DFT results

* Cu3PdO3 (C2/c): r2SCAN+U volume 12.5 Å³ per atom
* Ti2VO6 (P42/mnm): r2SCAN+U volume 10.2 Å³ per atom
* InSb2S4Cl (C2/m): r2SCAN+rVV10 volume 24.3 Å³ per atom; vs experiment: volume 24.32 Å³/atom (293 K, diffraction)
* orthorhombic Sc2TiN3 (Immm): r²SCAN volume 10.6 Å³ per atom
* orthorhombic Ba2GeS4 (Pnma): r²SCAN volume 27.5 Å³ per atom; vs experiment: volume 26.92 Å³/atom (diffraction)
* orthorhombic vanadium pentoxide (Pmmn): r²SCAN volume 12.7 Å³ per atom; vs experiment: volume 12.65 Å³/atom (diffraction)
* CuAg2Zn3 (P-3m1): r²SCAN volume 14.6 Å³ per atom
* rhombohedral Ba2BiAlO6 (R-3m): r²SCAN volume 14.2 Å³ per atom
* hexagonal Cr3C2N (P-62m): r²SCAN volume 8.1 Å³ per atom
* tetragonal LaAuPbO (P4/nmm): optB86b-vdW volume 26.7 Å³ per atom
* triclinic Tl2PdAs4Se6S2 (P-1): r2SCAN+rVV10 volume 25.8 Å³ per atom
* monoclinic BAsO3 (Cc): r²SCAN volume 14.2 Å³ per atom